Computed values

crystal; symmetry; system; functional; volume [Å³ per atom]; experiment
beta-Si3N4; P63/m; +1% biaxial strain in the (10-10) plane; PET-OMat-S+D3(BJ) (machine-learned potential); 10.6; unstrained Si3N4 (P63/m): volume 10.39 Å³/atom (200 K, diffraction)
CoCu2Ni; Cm, monoclinic; -; SevenNet-l3i5 (machine-learned potential); 11.3; -
FeCoB; Ima2; -1.5% biaxial strain in the (001) plane; MACE-MPA-0 (machine-learned potential); 8.6; -
PtCoNi6; R-3m, rhombohedral; -; DFT-PBEsol; 11.2; -
MgAl2; Fmmm, orthorhombic; -; DFT-PBE; 18.3; -
W2MoO9; Cmmm, orthorhombic; (100) plane strained biaxially by -3%; DFT-PBEsol; 14.1; -
OsFeSb3As; Pm, monoclinic; -; DFT-PBE; 20.3; -
wurtzite indium arsenide; P63mc, hexagonal; -; AM05; 28.4; InAs (F-43m): volume 27.79 Å³/atom (diffraction)
Li2AgSn; Fm-3m, cubic; -; DFT (LDA); 15.7; volume 17.68 Å³/atom (diffraction)
Tb3Fe2GeSi; Pbcm, orthorhombic; -; DFT-PBE; 19.7; -
Sc2Ge3Te6; R3m, rhombohedral; (0001) plane strained biaxially by -1%; rev-vdW-DF2; 28.2; -
ScLaSi2O7; C2, monoclinic; -; DFT-PBEsol; 12.7; -
Y2Ni2SiTe; R3m, rhombohedral; -; DFT (LDA); 18.8; -
Cs2KYF6; Fm-3m; -; SevenNet-0 (machine-learned potential); 22.2; volume 21.06 Å³/atom (diffraction)
MnFeIrNi5; Pmm2; -; DFT-PBEsol; 11.2; -
rock-salt LiCl; Fm-3m; +1% biaxial strain in the (111) plane; DFT-PBE; 17.4; unstrained LiCl (Fm-3m): volume 17.00 Å³/atom (diffraction)